{"compound": "tetragonal InAgTi2", "space_group": "P4mm, #99", "system": "neutral antisite Ag on the In sublattice (AgIn), 32-atom cell, chemical potentials of the pure elements", "method": "DFT-LDA", "ΔEf [eV]": -0.35}
{"compound": "tetragonal ZnCa2N2", "space_group": "I4/mmm, #139", "system": "neutral Ca interstitial (Ca_i), supercell size: 25 atoms", "method": "PBE0@PBE", "calculated width of the largest electronic gap close to EF [eV]": 1.620, "calculated energy of the lowest unoccupied state relative to the highest occupied state [eV]": 1.620, "observed": "undoped ZnCa2N2 (crystalline ZnCa2N2, I4/mmm): band gap = 1.6 eV (powder)"}
{"compound": "I-WCu2S4", "system": "2D form, N = 2 layers", "method": "r²SCAN+D3(BJ)", "cleavage energy [J/m^2]": 0.38}
{"compound": "hexagonal NbTa3Hf2N6", "space_group": "P-6m2, #187", "system": "W dopant on a Nb site (WNb), on 1 of 4 sublattice sites", "method": "DFT (PBEsol)", "energy of substitution [eV]": 2.13}
{"compound": "Al3GaAs4", "space_group": "P-43m", "method": "DFT (PBEsol)", "remark": "doubtful", "average ε∞": 10.59, "zero-frequency electronic refractive index (directional average)": 3.254, "observed": "Al0.75Ga0.25As (alloy, F-43m): refractive index = 3.08 (film, at 1310 nm, m-line grating coupling)"}
{"compound": "orthorhombic NbHf2N3", "space_group": "Immm, #71", "method": "rVV10", "remark": "doubtful: it includes the strain energy of another functional's geometry", "formation energy [eV/atom]": -1.51}
{"compound": "monoclinic Hf2SSe2Te", "space_group": "Pm, #6", "system": "2D form, N = 4 layers", "method": "r²SCAN+rVV10", "remark": "doubtful", "EA [eV]": 5.02}
{"compound": "antifluorite K2ReCl6", "space_group": "Fm-3m", "method": "DFT (PBE)", "remark": "not the ground state", "magnetization M [μB/atom]": 0.33}
{"compound": "hcp Fe (10-10) surface", "system": "8.5-Å-thick slab", "method": "DFT (PBE)", "remark": "doubtful", "work function [eV]": 4.79, "observed": "Fe (α, Im-3m): work function = 4.5 eV (polycrystal, Richardson value with fitted prefactor, thermionic emission)"}
{"compound": "wurtzite MgTe (10-10) surface", "system": "15.8-Å-thick slab", "method": "PBE+D3", "calculated minimum direct band gap [eV]": 2.477, "observed": "bulk MgTe (β, wurtzite, P63mc): band gap = 3.49 eV (direct)"}
{"compound": "zinc blende AlP (110) surface", "space_group": "F-43m, #216", "system": "5.8-Å-thick slab", "method": "DFT (PBE)", "γ_surf [J/m^2]": 0.95}
{"compound": "rutile VO2 (100) surface", "space_group": "P42/mnm, #136", "system": "9.2-Å-thick slab", "method": "PET-OMat-S (machine-learned potential)", "γ_surf [J/m^2]": 1.03}
{"compound": "PbMgSeTe", "space_group": "R3m", "system": "(11-20) surface, 4.3 Å film", "method": "DFT (PBE)", "EA [eV]": 3.28}
{"compound": "Cd5S3Se2", "space_group": "R3m", "system": "(11-20) surface, 4.3 Å film", "method": "revPBE+D3", "EA [eV]": 3.54}
{"compound": "trigonal TiSi3C4 (11-20) surface", "space_group": "P3m1, #156", "system": "6.3-Å-thick slab", "method": "DFT (PBE)", "γ_surf [J/m^2]": 2.15}
{"compound": "FeSi-type CoSi", "system": "Ga dopant on a Si site (GaSi), on 1 of 16 sublattice sites", "method": "PET-OMat-S (machine-learned potential)", "energy of substitution [eV]": 0.66}
{"compound": "WTaO4", "space_group": "P-421m", "system": "(100) surface, 9.9 Å film", "method": "r2SCAN meta-GGA", "remark": "doubtful: it includes the strain energy of another functional's geometry", "γ_surf [J/m^2]": 1.32}
{"compound": "tetragonal Pb4SSe3 (110) surface", "space_group": "P4/mmm, #123", "system": "9.1-Å-thick slab", "method": "HSE06 hybrid DFT", "EA [eV]": 3.41}
{"compound": "epsilon-Cu3Sn", "space_group": "Pmmn", "system": "(100) surface, 6.4 Å film", "method": "WC", "average DOS within approximately ±0.2 eV of the Fermi level [states/eV per atom]": 0.380}
{"compound": "hexagonal YSeH (11-20) surface", "space_group": "P-6m2, #187", "system": "9.5-Å-thick slab", "method": "DFT (PBE)", "remark": "doubtful: it includes the strain energy of another functional's geometry", "γ_surf [J/m^2]": 1.04}
{"compound": "luzonite Ga3AlAs4", "method": "MACE-MPA-0 (machine-learned potential)", "energy of mixing ΔE_mix (reference states: AlAs and GaAs, both in space group F-43m) [meV per atom]": -1.264}
{"compound": "orthorhombic Nb3TaN4", "space_group": "Imm2, #44", "method": "DFT-LDA", "calculated band gap [eV]": 0.00}
{"compound": "rutile-type IrO2", "system": "F dopant on an O site (FO), on 1 of 16 sublattice sites", "method": "DFT (PBE)", "average DOS within approximately ±0.4 eV of the Fermi level [states/eV per atom]": 0.459}
{"compound": "cubic Cu4ICl3", "space_group": "P-43m, #215", "method": "GFN1-xTB (tight binding)", "calculated band gap [eV]": 1.82}